r²SCAN run on tetragonal intermetallic Ti4TaAl3 (space group P4/mmm, #123) finished: average volume per atom = 16.4 Å³/atom
r2SCAN+U run on triclinic Li2CoW2O8 (lithium cobalt tungsten oxide) (space group P-1, #2) finished: average volume per atom = 10.4 Å³/atom [experiment: volume = 10.49 Å³/atom (diffraction)]
r²SCAN run on monoclinic intermetallic YFeAl4 (space group P2_1/m, #11) finished: average volume per atom = 17.4 Å³/atom
HSE run on tetragonal Se4SiZn2 (space group I-4, #82) finished: average volume per atom = 23.6 Å³/atom
r2SCAN+rVV10 run on cubic Sc3TlN (scandium thallium nitride) (space group Pm-3m, #221) finished: average volume per atom = 17.5 Å³/atom
r2SCAN+rVV10 run on kesterite Cu2HgS4Sn finished: average volume per atom = 21.0 Å³/atom
r2SCAN+rVV10 run on In (space group Fm-3m), no spin finished: average volume per atom = 25.6 Å³/atom [experiment: In (I4/mmm): volume = 26.02 Å³/atom (diffraction)]
r²SCAN run on orthorhombic TaFeSi (tantalum iron silicide) (space group Pnma, #62) finished: average volume per atom = 13.6 Å³/atom
r2SCAN+rVV10 run on trigonal SSi3Te2 (space group P-3m1, #164) finished: average volume per atom = 21.6 Å³/atom
r2SCAN+rVV10 run on rhombohedral Sb8Te9 (space group R-3m, #166) finished: average volume per atom = 32.5 Å³/atom [experiment: volume = 31.85 Å³/atom (293 K, diffraction)]
r2SCAN+rVV10 run on Mg2Al2Te2Se3 (space group P-3m1) finished: average volume per atom = 26.0 Å³/atom
r²SCAN run on tetragonal intermetallic Sr2MgAg2 (space group P4/mbm, #127) finished: average volume per atom = 29.8 Å³/atom
r²SCAN run on AgCd2InS4 (space group Pmn21) finished: average volume per atom = 25.0 Å³/atom
HSE run on InGaSnO5 (space group P2/m) finished: average volume per atom = 12.8 Å³/atom
r2SCAN+rVV10 run on cubic Sc2OsSi (scandium osmium silicide) (space group Fm-3m, #225) finished: average volume per atom = 16.7 Å³/atom
r2SCAN+rVV10 run on tetragonal intermetallic HgCd2 (space group I4/mmm, #139) finished: average volume per atom = 22.1 Å³/atom
r²SCAN run on monoclinic HfTi3N (hafnium titanium nitride) (space group C2/m, #12) finished: average volume per atom = 15.8 Å³/atom
r2SCAN+U+rVV10 run on alpha-MnMoO4-type CrO4V finished: average volume per atom = 11.7 Å³/atom [experiment: volume = 11.66 Å³/atom (293 K, diffraction)]
HSE run on cubic ZnMnFe4O8 (zinc manganese iron oxide) (space group F-43m, #216) finished: average volume per atom = 10.9 Å³/atom
r²SCAN run on monoclinic intermetallic Ti5Nb2Mo5 (space group C2/m, #12) finished: average volume per atom = 16.3 Å³/atom
r²SCAN run on Sc4Sb3 (space group I-43d) finished: average volume per atom = 23.6 Å³/atom
r²SCAN run on cubic Zr6TiN8 (zirconium titanium nitride) (space group Fm-3m, #225) finished: average volume per atom = 12.3 Å³/atom
r2SCANh run on monoclinic InGa7Al24N32 (indium gallium aluminum nitride) (space group Cm, #8) finished: average volume per atom = 10.7 Å³/atom
r²SCAN run on tetragonal Ba3F2In2O5 (space group I4/mmm, #139) finished: average volume per atom = 16.7 Å³/atom
r2SCAN+rVV10 run on orthorhombic CuHg2Te3 (copper mercury telluride) (space group Imm2, #44) finished: average volume per atom = 30.7 Å³/atom
r2SCAN+rVV10 run on YSc3P4 (space group Cmmm) finished: average volume per atom = 19.7 Å³/atom
r²SCAN run on tetragonal YbNi4P2 (ytterbium nickel phosphide) (space group P4_2/mnm, #136) finished: average volume per atom = 12.5 Å³/atom [experiment: volume = 12.75 Å³/atom (diffraction)]
r²SCAN run on zinc blende AsGa finished: average volume per atom = 22.8 Å³/atom [experiment: volume = 22.59 Å³/atom (diffraction)]
r2SCAN+U run on triclinic Fe7O16Si4 (space group P-1, #2) finished: average volume per atom = 11.1 Å³/atom
r²SCAN run on monoclinic PS24Ti48 (space group P2/m, #10), nonmagnetic calculation finished: average volume per atom = 14.6 Å³/atom
r²SCAN run on tetragonal Mg4ZnO5 (magnesium zinc oxide) (space group I4/m, #87) finished: average volume per atom = 9.4 Å³/atom
r²SCAN run on tetragonal intermetallic Pt8Ga (space group I4/mmm, #139) finished: average volume per atom = 15.1 Å³/atom